At the PET-OMat-S (machine-learned potential) level, ordered AlP₀.₆As₀.₄ (R3m, rhombohedral) shows a volume per atom of 21.9 Å³/atom.
At the DFT (PBEsol) level, Ga (Cmce) shows a volume per atom of 19.4 Å³/atom. Measurements on it find a volume of 19.47 Å³/atom (diffraction).
According to DFT (PBEsol), YGaAl2N4 (P-42m) (on the lattice of ScGaAl2N4) has a calculated lowest direct bandgap of 2.916 eV.
According to PBE+D3(BJ), ordered Hf₀.₇₅Ti₀.₂₅S₂ (P2/m, monoclinic) has an a-axis length of 6.138 Å, a b-axis lattice constant of 3.549 Å, a c-axis lattice parameter of 11.40 Å, a ρ of 5.617 g/cc, a mean nearest-neighbour distance of 2.492 Å and a ∠(a, c) of the conventional cell of 90.03 deg.
At the DFT (PBE) level, ZrSiGe2 (P3m1) shows an E_f of 0.28 eV atom⁻¹.
At the rev-vdW-DF2 level, Ga₂NCl (P6̄m2, hexagonal) (at 4 GPa) shows a volume per atom of 17.9 Å³/atom.
According to PET-MAD-S 1.6 (machine-learned potential), HfSnO4 (Cmmm) (-1% uniaxial strain along [010]) has a volume per atom of 12.2 Å³/atom.
According to DFT (PBE), InBNP (R3m) has an E_f of -0.15 eV atom⁻¹.
At the DFT (r2SCAN) level, ZrSiC₂ (R3m, rhombohedral) (remark: without LO-TO splitting) shows an ω_max(Γ) of 778 cm^-1.
According to PBE+U, Sr3CrGaO6 (R-3c) has a net magnetization of 0.00 μB per atom.
At the PBEsol+D3 level, AgGaSeTe (P3m1) (on the lattice of InGaSeTe) shows a density of states within about 0.4 eV of the Fermi energy of 0.609 states/eV per atom.
According to DFT (PBE), bcc tantalum (+0.8% uniaxial strain along [110]) has a volume per atom of 18.3 Å³/atom. In the lab, unstrained Ta (Im-3m) shows a volume of 18.01 Å³/atom (diffraction).
According to PBEsol+D3(BJ), Ga₂AlN₃ (Cm, monoclinic) (remark: doubtful: it includes the strain energy of another functional's geometry) has an E_f of -0.88 eV atom⁻¹.
According to DFT (r2SCAN), HfZr2TiN4 (C2/m) (+1% uniaxial strain along [001]) has an a-axis length of 10.52 Å, a b-axis lattice constant of 3.168 Å, a c-axis lattice parameter of 5.558 Å, a ρ of 8.466 g/cc, a mean nearest-neighbour distance of 2.219 Å and a shortest Hf–neighbor distance in the first coordination shell of 2.217 Å.
According to DFT (PBE), yttrium tantalate (P2₁/c, monoclinic) has a ρ of 7.249 g/cc, a mean nearest-neighbour distance of 2.011 Å, an a-axis length of 7.610 Å, a b-axis lattice constant of 5.348 Å, a c-axis lattice parameter of 7.601 Å and a ∠(a, c) of the conventional cell of 98.59 deg. As measured, YTaO4 (phase not stated) has a density of 7.5 g/cm³ (Nb-activated phosphor).
According to vdW-DF-cx, ordered Sn₀.₅Si₀.₅C (P4̄m2, tetragonal) has an E_f of 0.38 eV atom⁻¹.
At the DFT (PBE) level, SrCaHf₂O₆ (P4/mmm, tetragonal) shows an electron effective mass m* of 0.48 m0.
At the DFT (PBE) level, Cu (Fm-3m) shows a mean nearest-neighbour distance of 2.570 Å, an a-axis length of 3.635 Å and an average of the 12 shortest interatomic distances from the Cu site of 2.570 Å. As measured, it has a = 3.615 Å (diffraction).
According to DFT (PBE), Dion–Jacobson layered perovskite CsLaNb₂O₇ has a calculated VBM–CBM gap of 1.62 eV.
At the DFT (PBEsol) level, V2MnRu (P4/mmm) (on the lattice of V2MnCo) shows a mean nearest-neighbour distance of 2.437 Å and an average of the 8 shortest interatomic distances from the Ru site of 2.516 Å.
According to r2SCAN+rVV10, Ge4SSeTe2 (Pm) has an E_f of -0.11 eV atom⁻¹.
At the WC level, SiSn (P63mc) shows a volume per atom of 26.9 Å³/atom.
According to DFT (PBE), PdNiAg₂ (Pmmm, orthorhombic) has a net magnetization of 0.12 μB per atom.
At the Buckingham (force field) level, anatase TiO2 (I41/amd) (-1% biaxial strain in the (100) plane) shows a lowest zone-centre optic mode frequency (negative when imaginary) of 224.2 cm^-1.
At the rev-vdW-DF2 level, ordered GeS₀.₅Se₀.₅ (P4/mmm, tetragonal) shows an E_f of -0.28 eV atom⁻¹.
At the DFT (r2SCAN) level, a sheet of ZrPI (remark: doubtful) shows a directional harmonic mean hole mass ⟨1/mh*⟩⁻¹ of 0.388 m0.
According to DFT (r2SCAN), Ba₂CrP₂O₉ (P2₁/m, monoclinic) has a net magnetization of 0.14 μB per atom.
According to DFT (PBE), α-titanium (at 12 GPa) has a calculated VBM–CBM gap of 0.00 eV. In experiments on Ti (P63/mmc) at ambient pressure, the band gap is 0 eV (a metal, no gap).
At the hybrid DFT (HSE06) level, ScBi₂FeO₆ (R3, rhombohedral) shows a net magnetization of 0.50 μB per atom.
At the PW91 level, V₉Zr (P6̄m2, hexagonal) shows a density of states within about 0.2 eV of the Fermi energy of 1.772 states/eV per atom.
According to PET-OMAD-S (machine-learned potential), MoWO₅ (I4mm, tetragonal) (remark: without LO-TO splitting) has an ω_max(Γ) of 934 cm^-1.
According to DFT (r2SCAN), cubic lead hafnate (Pm3̄m, cubic) has a volume per atom of 14.0 Å³/atom. Experiment gives PbHfO3 (Pbam) a volume of 14.12 Å³/atom (diffraction).